Q: What does GFN1-xTB (tight binding) give for WSSe [R3m] (at 1 GPa)?
A: The average volume per atom is 17.4 Å3/atom.

Task: estimate the r2SCAN+D3(BJ) result for rhombohedral Cd2Zn2S3Se [#160] (+3% uniaxial strain along [0001]).
Answer: electron effective mass m* 0.15 mₑ

Task: estimate the rev-vdW-DF2 result for tetragonal MnFeSe2 [#115].
Answer: length of lattice vector a 3.541 Å, c-axis lattice parameter 5.775 Å, mass per unit volume 6.162 g/cm3 and mean nearest-neighbour distance 2.375 Å

Task: estimate the PBE0 result for rhombohedral Mg2TiSiO6 [#146] (+2% uniaxial strain along [0001]).
Answer: calculated E_g^dir 5.936 eV

Q: What does GGA-PBEsol give for monoclinic Al4PAs3 [#6]?
A: The average volume per atom is 22.3 Å3/atom.

Task: estimate the PET-OMat-S+D3(BJ) (machine-learned potential) result for monoclinic In8P3As5 [#6] (+2% biaxial strain in the (001) plane).
Answer: ΔE vs. the undeformed cell 7.930 meV/atom and average in-plane stress (σ_xx + σ_yy)/2 (tensile > 0) 2.256 GPa

Q: What does MEAM (force field) give for B2 CoFe [#221] (-2.4% biaxial strain in the (001) plane)?
A: The minimum optical phonon frequency ω_min at the Γ point (imaginary modes negative) is 284.7 1/cm.

Task: estimate the GGA-PBE result for TaWCo6 [P-6m2] (+2% biaxial strain in the (10-10) plane).
Answer: magnetic moment 0.28 μB per atom

Q: What does GGA-PBEsol give for TiVO4 [Cmmm] (-2.4% biaxial strain in the (100) plane, other dimensions held)?
A: The electronic density of states near the Fermi level (within about 0.2 eV) is 0.431 states/eV per atom, the spin polarization ratio near the Fermi energy is 90.95 %, the largest local spin magnetic moment μ_spin is 0.700 μB, the ΔE vs. the undeformed cell is 24.94 meV/atom and the average in-plane stress (σ_xx + σ_yy)/2 (tensile > 0) is -17.43 GPa.

Q: What does GGA-PBEsol give for Ga3AlP4 [P-4m2]?
A: The mass per unit volume is 3.700 g/cm3, the mean nearest-neighbour distance is 2.358 Å, the length of lattice vector a is 3.853 Å, the c-axis lattice parameter is 10.88 Å and the average of the 4 shortest interatomic distances from the P site is 2.358 Å.

Task: estimate the SevenNet-l3i5 (machine-learned potential) result for tetragonal cesium tetrafluoroaluminate [#119].
Answer: Voigt–Reuss–Hill shear modulus 3.13 GPa, isotropic Young's modulus in the Voigt–Reuss–Hill (VRH) scheme 8.69 GPa, C11 20.09 GPa, C12 13.42 GPa, C13 8.69 GPa and C33 18.41 GPa

Task: estimate the MACE-MPA-0 (machine-learned potential) result for orthorhombic LuSc2N3 [#71].
Answer: minimum optical phonon frequency ω_min at the Γ point (imaginary modes negative) 171.9 1/cm

Task: estimate the GGA-PBE result for monoclinic Lu4Fe3B6 [#12].
Answer: formation energy per atom -0.44 eV per atom

Q: What does GFN1-xTB (tight binding) give for tetragonal In2PAs [#115] (+0.75% biaxial strain in the (001) plane)?
A: The minimum optical phonon frequency ω_min at the Γ point (imaginary modes negative) is 35.08 1/cm.

Q: What does GGA-PBE give for hexagonal tungsten mononitride [#187] (-0.5% biaxial strain in the (11-20) plane)?
A: The minimum optical phonon frequency ω_min at the Γ point (imaginary modes negative) is 467.6 1/cm.

Q: What does PBEsol0 give for monoclinic YScIn4N6 [#8]?
A: The calculated E_g is 2.97 eV.

Task: estimate the r²SCAN result for Ba3Zr2O7 [I4/mmm].
Answer: average volume per atom 16.1 Å3/atom

Experimentally, unstrained GaN (P63mc) has a volume of 11.52 Å³/atom (diffraction).
Q: What does PET-OMat-S+D3(BJ) (machine-learned potential) give for wurtzite GaN [P63mc] (+1.5% biaxial strain in the (0001) plane)?
A: The average volume per atom is 11.8 Å3/atom.

Task: estimate the GGA-PBEsol result for TaVS5 [P21/m].
Answer: average distance from the S site to its first coordination shell 2.413 Å

Task: estimate the GGA-PBEsol result for In2GaAlO6 [R3] (at 6 GPa).
Answer: electron effective mass m* 0.24 mₑ

Task: estimate the GGA-PBE result for Al2PCl [R-3m].
Answer: mass per unit volume 2.530 g/cm3, mean nearest-neighbour distance 2.622 Å, length of lattice vector a 3.746 Å, c-axis lattice parameter 19.51 Å and average of the 3 shortest interatomic distances from the Al site 2.526 Å

In the lab, unstrained NaI (Fm-3m) shows a volume of 33.90 Å³/atom (diffraction).
Task: estimate the GGA-PBE result for cubic sodium iodide [#225] (-1% biaxial strain in the (111) plane).
Answer: average volume per atom 34.9 Å3/atom

Q: What does GGA-PBE give for tetragonal PZT 50/50 [#107] (at 5 GPa)?
A: The mass per unit volume is 8.085 g/cm3, the mean nearest-neighbour distance is 2.062 Å and the minimum Pb–neighbor distance d_min is 2.575 Å.

Task: estimate the r²SCAN result for Ti [Im-3m].
Answer: electronic density of states near the Fermi level (within about 0.2 eV) 2.211 states/eV per atom and mean magnitude of the group velocity on the Fermi surface 2.960 10⁵ m/s